First-principles data

KCdGeAs2 (space group P-1) was studied in r2SCAN+rVV10, where its shear modulus equals 18 GPa and its Young's modulus equals 46 GPa. Lu7Nb8WC16 (space group P-1) was studied in r²SCAN, where its density equals 9.93 g/cm³, its energy above competing phases equals 14 meV/atom, its cohesive energy equals 7.24 eV/atom and its states at Fermi level equals 0.21 per eV per atom. Within r²SCAN, an isolated Al solute atom in Zr7N8 (space group P-1) is found to have a heat of solution of Al of -0.79 eV, a heat of solution of Al at saturation of 1.50 eV and a change of volume by one atom of Al of -5.7 Å³. Y2Ni (space group C2/m) was studied in r²SCAN, where its energy of formation equals -0.26 eV per atom. Within GGA-PBEsol, MgZn2-type ZrTc2(10-11) surface is found to have a work function of 3.63 eV. Ti_{V} in Bi24V2O41 (space group P222) was studied in r2SCAN, against HSE06's band edges, where its defect's donor level, below the conduction-band bottom equals 2.11 eV, its defect's acceptor level, above the valence-band top equals 0.69 eV and its defect's deepest level, from the nearer band edge equals 0.69 eV. Bi4Si3O12 (space group I-43d) was studied in r²SCAN, where its volume equals 14.4 Å³ per atom. As measured, it has a volume of 14.32 Å³/atom (diffraction). Within r²SCAN, a dilute Pd solute in ScZrN2 (space group P4/mmm) is found to have a heat of solution of Pd of 1.83 eV, a heat of solution of Pd at saturation of 2.00 eV and a change of volume by one atom of Pd of 3.6 Å³. Within r²SCAN, FeCo3Ge (space group Cmcm) is found to have a bulk modulus of 189 GPa. Hf5CN4 (space group R-3m) was studied in r²SCAN, where its computed band gap equals 0.00 eV. CuPt-ordered GaAlAs2 was studied in DD-RSH-CAM with spin-orbit coupling, where its computed band gap equals 1.82 eV. W2Si(013) surface (space group Fddd) was studied in GGA-PBEsol, where its surface energy equals 2.79 J/m². Li_{i} in weberite-type La3TaO7 was studied in r2SCAN, against HSE06's band edges, where its defect's donor level, below the conduction-band bottom equals 0.57 eV and its defect's deepest level, from the nearer band edge equals 0.57 eV. Within r²SCAN, interstitial H in Dy2FeN3 (space group Immm) (remark: 4f moments left out) is found to have a binding energy of one added H atom of -0.64 eV, a volume that one added H atom takes up of 0.8 Å³ and a change of the cell's net moment with one H atom added of 1 μB. perovskite YVO3 (space group Pnma) was studied in r2SCAN+U, where its free energy of adsorbed OH equals -0.79 eV and its free energy of the step from OH to O equals 0.26 eV. Ni3Bi2S2(100) surface (space group I213) (spin-paired calculation) was studied in r2SCAN+rVV10, where its surface energy equals 0.83 J/m². As on Se's site in Mg2TeSe (space group R3m) was studied in r2SCAN+rVV10, against HSE06's band edges, where its defect's deepest level, from the nearer band edge equals 1.11 eV and its dopant acceptor level above the valence-band top equals 1.11 eV. The (010) surface of HfIrCu (space group Imma) was studied in r²SCAN, where its work function equals 4.00 eV. Y2Cu2In (space group P4/mbm) was studied in r²SCAN, where its volume equals 21.1 Å³ per atom. Within r²SCAN, Ti3MoIr2(010) surface (space group Cmmm) is found to have a work function of 4.44 eV. Ca2Ni21B6 (space group Fm-3m) was studied in r²SCAN, where its density equals 7.77 g/cm³, its energy above competing phases equals 40 meV/atom, its cohesive energy equals 5.01 eV/atom and its states at Fermi level equals 0.60 per eV per atom. Within r2SCAN+rVV10, PbSn4Te5(110) surface (space group I4/mmm) (remark: about 0.7 eV more on a face of like energy) is found to have a semilocal electron affinity of 3.74 eV and a semilocal ionisation energy of 3.96 eV. Within r2SCAN+U+rVV10, Mg2Sc2Ti2O9 (space group P-3c1) is found to have a computed least direct gap of 4.43 eV. Within r²SCAN, Hf2Zr2N3 (space group R-3m) is found to have a shear modulus of 141 GPa and a Young's modulus of 350 GPa. Within r²SCAN, Hf2Ga (space group I4/mcm) is found to have a net moment of 0.00 μB per atom. Within r²SCAN, MnCoAl5 (space group Cmcm) is found to have a shear modulus of 79 GPa and a Young's modulus of 193 GPa. CuHgInTe3 (space group C2221) was studied in r2SCAN+rVV10, where its density equals 6.72 g/cm³, its energy above competing phases equals 1 meV/atom and its cohesive energy equals 2.78 eV/atom. Ti5Si3B(10-10) surface (space group P63/mcm) was studied in r²SCAN, where its surface energy equals 2.08 J/m². chalcopyrite CdGeP2 (space group I-42d) (element: Ge) was studied in r2SCAN, initial state alone, where its mean initial-state estimate of the Ge 3d5/2 binding energy equals 29.53 eV and its range of the initial-state estimates of Ge 3d5/2 over the sites equals 0.00 eV. Within r²SCAN, Ca2Ir2Si(11-1) surface (space group C2/c) (remark: on (11−1), next to Ca and Ir) is found to have an energy of H2's fragments side by side in r2SCAN of -0.79 eV. H_{i} in double perovskite Ba2YSbO6 was studied in the study of a defect (r2SCAN, against HSE06's band edges), where its defect's formation energy in mid-gap, under the growth that favours it equals 1.52 eV. Within HSE, orthorhombic SrBi2Nb2O9 is found to have a computed least direct gap of 3.77 eV, a density of 7.09 g/cm³ and an energy above competing phases of -12 meV/atom. When it is measured, the band gap is 3.43 eV (powder, UV-visible absorption edge) and the density is 7.275 g/cm³ (from XRD lattice parameters).